Simulation summary

Formula & Symmetry & Case & Method & Remark & Result & lab value \\
\hline
BiCu$_3$S$_3$ & R$\bar{3}$, rhombohedral & -0.8% (0001) biaxial strain & PBEsol & - & average volume per atom 17.9 Å³/atom & unstrained BiCu3S3 (P212121): volume 19.26 Å³/atom (diffraction) \\
calcium metastannate (CaSnO$_3$) & Pm$\bar{3}$m, cubic & keeping the CaTiO$_3$ lattice & GW (G0W0@PBEsol) & - & calculated electronic band gap 5.72 eV & unstrained CaSnO3 (Pnma): band gap 4.4 eV (powder, diffuse reflectance) \\
rutile titanium(IV) oxide & P4$_2$/mnm, tetragonal & +2% [001] uniaxial strain, lateral dimensions fixed & MACE-MPA-0 (machine-learned potential) & without LO-TO splitting & maximum zone-center phonon frequency (no LO-TO splitting) 744 1/cm & unstrained TiO2 (rutile, P42/mnm): highest zone-centre phonon 826 cm⁻¹ (B2g, highest Raman-active mode) \\
Ga$_4$NPAs$_2$ & R3m, rhombohedral & - & r²SCAN & - & E$_{form}$ -0.29 eV/atom & - \\